At the GFN1-xTB (tight binding) level, 4H-SiC (P63mc) (P63mc (form 1) before relaxation) shows an energy relative to zinc blende of 21.27 meV per atom.

According to GGA-PBEsol, In2GeSiO7 (Cm) (+6.75% [001]/[010] shear strain) has a ⟨d_NN⟩ of 1.762 Å, a minimum first-shell coordination distance d_min of O of 1.614 Å and a distance from O to its farthest first-shell neighbor of 1.767 Å.

At the GGA-PBEsol level, TaCaO3 (Pm-3m) (at the lattice parameters of SrTaO3) shows a ⟨d_NN⟩ of 2.178 Å and a mean distance between the calcium site and the 12 closest atoms of 2.845 Å.

According to vdW-DF2, cuprostibite (Cu2Sb) (-0.5% uniaxial strain parallel to [110]) has a V/N of 19 A^3/atom. When unstrained Cu2Sb (P4/nmm) is measured, the volume is 16.28 Å³/atom (diffraction).

According to r2SCAN meta-GGA, ZnS (P3m1) has a lowest zone-center optical phonon frequency (negative if imaginary) of 33.86 1/cm, a relative permittivity ε_r (electronic contribution, averaged over directions) of 5.423, a long-wavelength refractive index n_∞ averaged over polarisation directions of 2.329 and a birefringence (n_e − n_o) of 0.007. Experimentally, ZnS (cubic, F-43m) has a refractive index of 2.35 (at 633 nm, bulk). Experimentally, ZnS (phase not stated) has an electronic permittivity of 5.2. Experimentally, ZnS (wurtzite, P63mc) has a size of the birefringence of 0.02.

At the DFT-LDA level, SnPbSTe (R3m) (-0.5% isotropic strain within the (0001) plane) shows an E_strain of 0.382 meV per atom and a mean in-plane normal stress in the tension-positive convention of -0.445 GPa.

At the PBE0@PBE level, MgO (P42/mnm) (+1% uniaxial strain parallel to [001]) shows a calculated smallest valence-to-conduction band gap at the same k-point of 5.789 eV. In experiments on unstrained MgO (magnesia, Fm-3m), the band gap is 7.8 eV.

At the PET-OMat-S (machine-learned potential) level, kesterite SnNiCu2Se4 (+1% isotropic strain within the (110) plane) shows an E_strain of 1.196 meV per atom and a mean in-plane normal stress in the tension-positive convention of 0.860 GPa.

At the HSE06@PBE level, GeSi3O8 (C2/m) shows a calculated smallest valence-to-conduction band gap at the same k-point of 5.759 eV.

At the PBE+U level, V3Ag2La2O10 (I4/mmm) shows an a of 3.934 Å and a unit-cell edge length c of 27.50 Å.

According to PBEsol+D3(BJ), beta-MgCl2 (P-3m1) has a lowest zone-center optical phonon frequency (negative if imaginary) of 171.8 1/cm.

At the CHGNet 0.3.0 (machine-learned potential) level, TaN (P63mc) (remark: doubtful: it relaxed to a cell whose proportions differ from the given one's by over 8%) shows a V/N of 13 A^3/atom. Experiment gives TaN (P6/mmm) a volume of 11.31 Å³/atom (diffraction).

According to GGA-PBE, SnTiSr2O6 (P4/mmm) (remark: doubtful) has a directional harmonic mean hole mass ⟨1/m_h*⟩⁻¹ of 1.105 m₀.

According to PW91, ordered CoGe0.5Si0.5 (Pmn21) has a near-Fermi-level density of states (DOS, window half-width ≈ 0.2 eV) of 0.489 states/eV per atom, a spin polarisation of the electronic states near the Fermi level of -29.24 % and a maximum site-projected spin moment of 0.421 μ_B.

According to DFT-LDA, ZnMg5O6 (Cmmm) has a V/N of 9 A^3/atom.

At the GGA-PBEsol level, ordered Mg0.5Zn0.5O (Cm) (-1.5% isotropic strain within the (001) plane) (remark: without LO-TO splitting) shows a highest Γ-point phonon frequency of 555 1/cm.

At the PET-OMat-S (machine-learned potential) level, Co2Mn (P-3m1) shows an E_f of 0.1 eV atom⁻¹.

According to DFT-LDA, Zn2MgO3 (P3m1) has a V/N of 11 A^3/atom.

At the GGA-PBEsol level, gamma-TiAl (P4/mmm) shows a transverse acoustic velocity v_T in polycrystalline form of 4.240 km/s and a θ_D from the mean sound velocity of 557.1 K.

At the GFN1-xTB (tight binding) level, CaF2-type CoSi2 (-0.8% isotropic strain within the (001) plane) shows a lowest zone-center optical phonon frequency (negative if imaginary) of 296.3 1/cm.

According to GGA-PBEsol, Cs2AlGaS4 (C2) (+1.2% biaxial strain in the (001) plane) has an E_strain of 0.389 meV per atom and a mean in-plane normal stress in the tension-positive convention of 0.328 GPa.

According to GGA-PBEsol, HfGeSi2O8 (Cmm2) has a K_0 of 253 GPa.

At the GGA-PBE level, MgCdS2 (R-3m) (-0.8% uniaxial strain along [11-20]) shows an a of 3.796 Å, a unit-cell edge length c of 18.65 Å, a ρ_calc of 4.322 g/cm3, a ⟨d_NN⟩ of 2.653 Å, a minimum first-shell coordination distance d_min of Cd of 2.729 Å and a distance from Cd to its farthest first-shell neighbor of 2.740 Å.

At the r2SCAN meta-GGA level, ordered Ta0.5Nb0.5WO4 (Pm) shows a V/N of 11 A^3/atom.